Computed values

[DFT (PBE)] Ni2SeO in P4/mmm, on the lattice of Ni2SO: N(E) within ~0.2 eV of E_F = 0.767 states/eV per atom, average electron speed at the Fermi level = 5.014 10⁵ m/s, largest atomic spin magnetic moment = 0.000 μB
[r²SCAN+rVV10] HfNb4C2N3 in R3m, #160, (0001) in-plane biaxial strain of -0.8%: N(E) within ~0.2 eV of E_F = 0.302 states/eV per atom
[DFT (PBEsol)] BaHfInGe2 in Cmmm, #65: N(E) within ~0.2 eV of E_F = 0.387 states/eV per atom
[DFT (PBEsol)] W3Ta in P2/m, #10: N(E) within ~0.2 eV of E_F = 0.348 states/eV per atom, average electron speed at the Fermi level = 7.792 10⁵ m/s
[rev-vdW-DF2] TaWSi4 in C2/m, #12: N(E) within ~0.2 eV of E_F = 0.238 states/eV per atom
[DFT (PBEsol)] Ag2CuSn in Pmn2_1, #31, (100) in-plane biaxial strain of -0.8%: N(E) within ~0.2 eV of E_F = 0.263 states/eV per atom, strain energy per atom = 0.917 meV per atom, average in-plane normal stress (+ tensile, − compressive) = -1.141 GPa
[DFT (PBEsol)] PbCaV2O6 in P4/mmm: N(E) within ~0.2 eV of E_F = 0.330 states/eV per atom, spin polarisation of the electronic states near the Fermi level = 9.66 %
[DFT (r2SCAN)] Ti2Te3S, 2D sheet, +1.5% in-plane biaxial strain: N(E) within ~0.2 eV of E_F = 0.378 states/eV per atom
[DFT (PBE)] CsCl-type AgMg, using the AgCd cell parameters: N(E) within ~0.2 eV of E_F = 0.302 states/eV per atom, average electron speed at the Fermi level = 12.71 10⁵ m/s, G_VRH = 24.14 GPa, aggregate Young's modulus Y (VRH) = 62.74 GPa, elastic stiffness coefficient c11 = 65.82 GPa, elastic stiffness coefficient c12 = 45.41 GPa [experiment: unstrained AgMg (beta', Pm-3m): C12 56.35 GPa (single crystal, 300 K); unstrained AgMg (Pm-3m): C11 83.8 GPa (single crystal, 300 K, ultrasonic pulse-echo)]
[DFT (PBEsol)] LiY2Al in Fm-3m, #225: N(E) within ~0.2 eV of E_F = 0.858 states/eV per atom, average electron speed at the Fermi level = 2.326 10⁵ m/s, directionally averaged bare plasma frequency = 2.216 eV, direction-averaged ρλ = 24.89 10⁻¹⁶ Ω m²
[DFT (r2SCAN)] LaPdGa6 in P4/mmm, -3.6% biaxial strain in the (110) plane: N(E) within ~0.2 eV of E_F = 0.258 states/eV per atom
[WC] Sb2TiAlO6 in Pmm2, #25, pressure: 7.5 GPa: N(E) within ~0.2 eV of E_F = 0.229 states/eV per atom, spin polarisation of the electronic states near the Fermi level = 39.09 %, largest atomic spin magnetic moment = 0.354 μB
[DFT (LDA)] B2 YZn in Pm-3m: N(E) within ~0.2 eV of E_F = 1.162 states/eV per atom, average electron speed at the Fermi level = 2.783 10⁵ m/s
[DFT (PBE)] PdCuNiSn in Pmm2, #25: N(E) within ~0.2 eV of E_F = 0.496 states/eV per atom
[DFT (PBE)] Ta2AsP in Imm2, #44, (100) in-plane biaxial strain of +0.8% (remark: doubtful: the k-mesh, or the interpolation on it, may be too coarse): N(E) within ~0.2 eV of E_F = 0.132 states/eV per atom
[DFT (LDA)] L12 AuAg3 in Pm-3m, #221: N(E) within ~0.2 eV of E_F = 0.250 states/eV per atom, average electron speed at the Fermi level = 11.20 10⁵ m/s